Crystal; Space group; Method; K0 [GPa]; observed
cubic Na2TlSb; No. 225; r2SCAN+rVV10; 29; -
LaNiIn2; Cmcm; DFT (r2SCAN); 72; -
orthorhombic Sn2TeSe; No. 26; r2SCAN+rVV10; 28; -
CrB; Cmcm; DFT (r2SCAN); 285; bulk modulus 269 GPa (powder, X-ray diffraction under hydrostatic compression)
Zr4Co3Ni; Pmm2; DFT (r2SCAN); 132; -
cubic IrCu7; No. 225; DFT (r2SCAN); 187; -
triclinic Sr2MnAlS5; No. 1; DFT (r2SCAN); 48; -
orthorhombic DyOsB4; No. 55; DFT (r2SCAN); 248; -
SrFe4O8; P-1; r2SCAN+U; 87; -
Ti4RuCu; P4/mmm; DFT (r2SCAN); 150; -
trigonal Fe2ScF9; No. 164; r2SCAN+U; 109; -
monoclinic La2PtSn3; No. 8; DFT (r2SCAN); 74; -
V; Pm-3n; DFT (r2SCAN); 191; V (bcc, Im-3m): bulk modulus 161.9 GPa
monoclinic Sr2LaInTe4; No. 10; r2SCAN+rVV10; 36; -
rhombohedral V7Mo; No. 166; DFT (r2SCAN); 166; -
orthorhombic SrBi3CuS6; No. 26; DFT (r2SCAN); 41; -
hexagonal Sc3NiAl3Ge2; No. 189; DFT (r2SCAN); 108; -
Mg4IrPtSn2; P-6m2; DFT (r2SCAN); 99; -
monoclinic Ca2ScPt2; No. 15; DFT (r2SCAN); 65; -
paraelectric antimony sulfide iodide; -; r2SCAN+rVV10; 22; -
cubic La3CoSn; No. 221; DFT (r2SCAN); 52; -
monoclinic Ba2Ru2Si2C; No. 12; DFT (r2SCAN); 64; -
tetragonal Ti2CrPtN; No. 123; DFT (r2SCAN); 206; -
monoclinic Ba4PtAu2; No. 12; DFT (r2SCAN); 24; -
monoclinic FePt4; No. 5; DFT (r2SCAN); 246; -
Ba3Pt2Zn2As4; P-3m1; r2SCAN+rVV10; 71; -
orthorhombic HfNbCr; No. 74; DFT (r2SCAN); 126; -
cubic Li15Pd4; No. 220; DFT (r2SCAN); 30; -
monoclinic Ba2SrZn2P4; No. 12; r2SCAN+rVV10; 56; -
orthorhombic LaMn2PN; No. 63; DFT (r2SCAN); 108; -
Sc12Co6Si; Im-3; DFT (r2SCAN); 81; -
Y4IrSe3; Cmmm; DFT (r2SCAN); 71; -